DFT results

PET-MAD-S 1.6+D3(BJ) (machine-learned potential) predicts that Cu2Al2S3Se (C2) has a VRH shear modulus G of 31.86 GPa, an isotropic Young's modulus in the Voigt–Reuss–Hill (VRH) scheme of 84.66 GPa, an isotropic Poisson ratio (VRH) of 0.328, a longitudinal wave speed cL in a polycrystal of 5.629 km s⁻¹, a polycrystalline transverse sound velocity of 2.845 km s⁻¹ and a Debye temperature from elastic wave velocities of 357.2 K. LDA gives GaLu3O6 (R3) (remark: doubtful: it includes the strain energy of another functional's geometry) an enthalpy of formation of -3.4 eV/atom. PBE0 gives layered LiCoO2 (R-3m) a calculated Eg^dir of 4.944 eV. PBEsol gives MnB2VO6 (No. 148) (+3.38% shear strain between [11-20] and [1-100]) a net magnetization of 0.6 μ_B/atom. GFN1-xTB (tight binding) predicts that ordered Ge0.125Si0.875 (No. 215) (-0.75% biaxial strain in the (001) plane) (remark: without LO-TO splitting) has a top zone-centre optical mode of 446 1/cm. Measurements on CaSnO3 (Pnma) find an optical gap of 4.44 eV (at an unstated temperature). r2SCAN0 predicts that cubic perovskite CaSnO3 (Pm-3m) has a calculated bandgap of 4.8 eV. WC gives ordered NiPtGe0.5Si1.5 (No. 6) a near-Fermi-level density of states (DOS, window half-width ≈ 0.2 eV) of 0.256 states/eV per atom. PBE gives ordered Sn1.5Ge0.5SiN4 (No. 6) (-0.75% biaxial strain in the (001) plane) a unit-cell parameter a of 8.271 Å, a unit-cell parameter b of 3.183 Å, a cell length c of 8.400 Å, a mass density of 5.101 g cm⁻³, an average nearest-neighbor distance of 1.851 Å and a minimum first-shell distance around Sn of 1.985 Å. PBEsol gives TiWO4 (No. 30) (-1.6% uniaxial strain along [100]) a near-Fermi-level density of states (DOS, window half-width ≈ 0.4 eV) of 0.624 states/eV per atom, an E_strained − E_unstrained of 2.326 meV/atom and an applied uniaxial stress (σ > 0 for tension) of -4.184 GPa. PET-OMat-S (machine-learned potential) predicts that InSc2Y2N5 (No. 160) has an elastic tensor component C44 of 94.08 GPa, an isotropic Poisson ratio (VRH) of 0.238, a longitudinal wave speed cL in a polycrystal of 7.320 km s⁻¹, a polycrystalline transverse sound velocity of 4.292 km s⁻¹ and a Debye temperature from elastic wave velocities of 601.2 K. PBE predicts that C (Fd-3m) (-0.75% biaxial strain in the (111) plane) has an E_strained − E_unstrained of 2.637 meV/atom and an average in-plane stress (σxx + σyy)/2 (tensile > 0) of -9.579 GPa. PBEsol gives ordered AgIn0.5Ga0.5Se2 (No. 82) (+2.4% biaxial strain in the (110) plane) a mean atomic volume of 26 Å³/atom. r2SCAN gives VTaC2 (No. 186) (at 5 GPa) a near-Fermi-level density of states (DOS, window half-width ≈ 0.2 eV) of 0.552 states/eV per atom. PBEsol gives Al6GaP7 (No. 160) (+3% uniaxial strain along [1-100], other dimensions held) an average nearest-neighbor distance of 2.381 Å, a minimum first-shell distance around P of 2.374 Å and a distance from P to its farthest first-shell neighbor of 2.411 Å. LDA predicts that MoZrSe2Te2 (No. 6) (on the lattice of TiMoSe2Te2) has a near-Fermi-level density of states (DOS, window half-width ≈ 0.4 eV) of 0.630 states/eV per atom. PBE gives KTlI2 (P-3m1) a conduction-band effective mass of 0.38 m0. LDA predicts that ordered LiInS0.5Se1.5 (No. 5) has a mean distance d_avg of the 4 nearest atoms from the Li site of 2.457 Å. r2SCAN gives NiPtCoFe (No. 6) a near-Fermi-level density of states (DOS, window half-width ≈ 0.4 eV) of 0.786 states/eV per atom, a spin polarisation in the vicinity of the Fermi level of -60.36 % and a maximum site-projected spin moment of 3.054 Bohr magnetons. When Hf0.5Ti0.5O2 (orthorhombic, Pbcn) is measured, the optical gap is 3.42 eV (film, annealed, indirect allowed transition, XPS Hf:Ti 0.38:0.62, optical absorption). PBEsol predicts that ordered Hf0.5Ti0.5O2 (No. 7) (-1% biaxial strain in the (010) plane) has a calculated bandgap of 3.2 eV. optB88-vdW gives PtS2 (platinum disulfide) (No. 164) (remark: doubtful: it relaxed to a cell whose proportions differ from the given one's by over 8%) an elastic tensor component C33 of 29.82 GPa, an elastic tensor component C44 of 24.83 GPa and an isotropic Poisson ratio (VRH) of 0.221. LDA gives Au2Sc3CsTe6 (No. 12) (+1.5% uniaxial strain along [010]) an E_strained − E_unstrained of 0.885 meV/atom and an applied uniaxial stress (σ > 0 for tension) of 0.686 GPa. PET-OMat-S (machine-learned potential) predicts that Ni4Pt2RuMn (No. 25) has a mean atomic volume of 13 Å³/atom. MACE-MPA-0 (machine-learned potential) predicts that ordered Mg0.5Zn0.5O (No. 156) (+3% uniaxial strain along [11-20]) has a mean atomic volume of 12 Å³/atom. PBEsol gives Sr2NbSnO6 (I4/m) a near-Fermi-level density of states (DOS, window half-width ≈ 0.2 eV) of 0.187 states/eV per atom.